ZrTiNb4N6 (C2), ε_biax = +0.8% in the (001) plane | PET-OMAD-S (machine-learned potential) | strain energy: 1.635 meV atom⁻¹ | average in-plane normal stress (+ tensile, − compressive): 3.044 GPa
Ge3Sn3N8 (Pm), -2% uniaxial strain parallel to [001] | DFT (PBE) | volume: 14.7 Å³ per atom
InAl2N3 (Cm), -1.2% biaxial strain in the (010) plane | DFT (PBE) | strain energy: 3.783 meV atom⁻¹ | average in-plane normal stress (+ tensile, − compressive): -4.008 GPa
BaSrHfSnO6 (Pmmm), uniaxial ε_[010] = +1.6%, ε_⊥ = 0 | HSE06@PBE | calculated E_g (direct): 5.164 eV
γ-lanthanum, at 4 GPa | SCAN | calculated electronic band gap: 0.00 eV; vs measured: La (γ, Im-3m) at ambient pressure: band gap = 0 eV (metallic, no gap)
SnGeC6 (P-42m) | DFT (PBEsol) | frequency of the lowest Γ-point optical mode (negative values denote imaginary frequencies): 204.7 1/cm
V2O4Se (C2/m), at 6 GPa | TPSS | density of states within about 0.2 eV of the Fermi energy: 0.668 states/eV per atom
cubic STO | PET-OMAD-S+D3(BJ) (machine-learned potential) | frequency of the lowest Γ-point optical mode (negative values denote imaginary frequencies): 70.79 1/cm
Ca2ZrSnO6 (P4/mmm) | DFT (PBE) | volume: 14.0 Å³ per atom
CoAu2InSn (P3m1) | DFT (PBEsol) | density of states within about 0.2 eV of the Fermi energy: 1.066 states/eV per atom | degree of spin polarisation around E_F: -62.91 % | largest single-site spin moment (m_max): 1.571 μ_B
GaAs (P63/mmc) | DFT-LDA | volume: 18.3 Å³ per atom; vs measured: GaAs (F-43m): volume = 22.59 Å³/atom (diffraction)
ZnHfSi2O7 (C2) | mBJ | hole conductivity effective mass (directional harmonic mean): 2.165 m₀
NaCl-type sodium hydride, uniaxial ε_[001] = +2.4%, ε_⊥ = 0 | PET-OMat-S (machine-learned potential) | strain energy: 1.141 meV atom⁻¹ | σ (uniaxial, tension positive): 1.029 GPa
NaLaTi2O6 (Fm-3m) | revTPSS | effective mass of electrons: 0.55 m₀
Al2PSb (P3m1) | MACE-MPA-0 (machine-learned potential) | volume: 24.9 Å³ per atom
TiNiGeSi (Pm), uniaxial ε_[100] = +3%, ε_⊥ = 0 | PET-OMat-S (machine-learned potential) | strain energy: 8.262 meV atom⁻¹ | σ (uniaxial, tension positive): 5.934 GPa
SnPtS4, 2D slab, ε_xx = +3%, other strain components zero, x ∥ shortest lattice vector | HSE06 hybrid DFT | calculated electronic band gap: 2.24 eV
MoIrCoNi (Pmmm), +3% shear strain between [100] and [001] | DFT (PBEsol) | average distance from each atom to its closest neighbor: 2.569 angstrom | smallest first-neighbour distance of iridium: 2.569 angstrom | longest Ir–X distance (X = first-shell neighbor): 2.649 angstrom
PbTiO2S (P4/mmm), in the PbHfO2S lattice | DFT (PBE) | average distance from each atom to its closest neighbor: 2.341 angstrom | average distance from the Ti site to its 4 nearest neighbors: 2.064 angstrom
HfSnO4 (Pm) | DFT-LDA | ρ_calc: 9.170 g/cm³ | average distance from each atom to its closest neighbor: 2.029 angstrom
Zn5S4Se (I-4m2), -1.2% biaxial strain in the (001) plane | optB88-vdW | effective mass of electrons: 0.15 m₀
SnTiS2Se2 (P2/m) | DFT-LDA | volume: 21.3 Å³ per atom
TaNbN2 (P-6m2), ε_biax = +1% in the (11-20) plane | PET-MAD-S 1.6 (machine-learned potential) | frequency of the lowest Γ-point optical mode (negative values denote imaginary frequencies): 147.6 1/cm
FeCo6 (R-3m), ε_biax = +0.75% in the (0001) plane | DFT (PBEsol) | ε_⊥ (normal to the (0001) plane): -0.417 %
AgNiAsCl (R3m) | PBE+rVV10L | calculated electronic band gap: 0.00 eV
SnBiSbTe4, 2D slab | DFT (PBE) | ionisation energy: 5.06 eV
tetra-auricupride (AuCu), ε_biax = -2% in the (001) plane | DFT (PBE) | volume: 14.9 Å³ per atom; vs measured: unstrained AuCu (P4/mmm): volume = 14.39 Å³/atom (diffraction)
GaP (R-3m), +2.4% biaxial strain in the (0001) plane | DFT (PBE) | strain energy: 11.91 meV atom⁻¹ | average in-plane normal stress (+ tensile, − compressive): 3.598 GPa
ZrSnS2Se2, 2D slab, uniaxial ε = +1% along the shortest lattice translation | optB88-vdW (remark: doubtful: this method may have relaxed the cell to another structure than the given one) | strain energy: 0.335 meV atom⁻¹
Sr4Cr6TeO16 (C2) | r2SCAN meta-GGA | total magnetic moment per atom: 0.00 μB per atom
Pb3CdSeTe3 (Pmmm), uniaxial ε_[010] = -3.6%, ε_⊥ = 0 | DFT-LDA (remark: doubtful) | strain energy: 17.84 meV atom⁻¹
MnSO4 (manganese(II) sulfate) (Cmcm), ε_biax = -0.75% in the (100) plane | DFT (PBE) | calculated electronic band gap: 1.48 eV